Ba₃GaO (Pm3̄m); DFT-r2SCAN; formation energy: -1.29 eV/atom
Cu₂HgIn₂S₅ (C222₁); DFT-r2SCAN; formation energy: -0.56 eV/atom
ZrCuSn (Pnma); DFT-r2SCAN; formation energy: -0.43 eV/atom
Ba₂ZnO₃ (C2/c); DFT-PBEsol; formation energy: -2.30 eV/atom
ScGa3O6 (R3); r2SCAN+U; formation energy: -2.57 eV/atom
Ba₁₁In₆O₃ (I4/mcm); r2SCAN+rVV10; formation energy: -1.25 eV/atom
RbFeTi₃O₈ (Cm); r2SCAN+U; formation energy: -2.87 eV/atom
Ba4Sr2Y3Sb3O18 (P1); DFT-r2SCAN; formation energy: -2.94 eV/atom
half-Heusler YPdSb (F4̄3m); r2SCAN+rVV10; formation energy: -1.24 eV/atom
Sr3Zr2O7 (Cmc21); DFT-r2SCAN; formation energy: -3.48 eV/atom
GdB₂O₄(OH) (P2₁/c); DFT-r2SCAN; formation energy: -2.73 eV/atom
IrS₂ (P3̄m1); DFT-r2SCAN; formation energy: -0.38 eV/atom; vs measured: IrS2 (Pnma): formation enthalpy = -140 kJ/mol (298 K, thermochemical tables)
Zn₂AuBS₄ (I4̄2m); DFT-HSE06; formation energy: -0.58 eV/atom
skutterudite Sn₃Ir₂Te₃; r2SCAN+rVV10; formation energy: -0.45 eV/atom
ZnInGaO₄ (Imma); DFT-r2SCAN; formation energy: -1.85 eV/atom
Ba2SrPd (Pnma); DFT-r2SCAN; formation energy: -0.32 eV/atom
BaCa2Au4 (Immm); DFT-r2SCAN; formation energy: -0.84 eV/atom
Al2VO5 (Cmcm); DFT-r2SCAN; formation energy: -3.01 eV/atom
MgPdZn (Cmcm); DFT-r2SCAN; formation energy: -0.51 eV/atom
Gd₃Y₅O₁₂ (P1); DFT-r2SCAN; formation energy: -3.81 eV/atom
CoRu₆Al (P4/mmm); DFT-r2SCAN; formation energy: 0.04 eV/atom
La₂CdO₄ (Fd3̄m); DFT-HSE06; formation energy: -2.64 eV/atom
CuBeGaSe3 (C2221); HSE06+D3; formation energy: -0.68 eV/atom
La₄Sn₂I₃ (P3̄m1); optB86b-vdW; formation energy: -1.13 eV/atom
GaRu₂O₆ (P321); DFT-r2SCAN; formation energy: -1.34 eV/atom
HgIn₂Te₂ (P2₁/m); r2SCAN+rVV10; formation energy: -0.27 eV/atom
Cs₁₂PbHg₁₁Sb₁₂Se₃₆ (Cm); DFT-HSE06; formation energy: -0.60 eV/atom
AgCuIn₂Te₂S₂ (C2); r2SCAN+rVV10; formation energy: -0.42 eV/atom
Ba2Ta8O11 (I4/mmm); DFT-r2SCAN; formation energy: -2.52 eV/atom
MnCo5Ga4 (C2/m); DFT-r2SCAN; formation energy: -0.20 eV/atom
UPt8 (I4/mmm); DFT-r2SCAN; formation energy: -0.44 eV/atom
Sr₈PtSi₂O₁₄ (C2); DFT-r2SCAN; formation energy: -2.94 eV/atom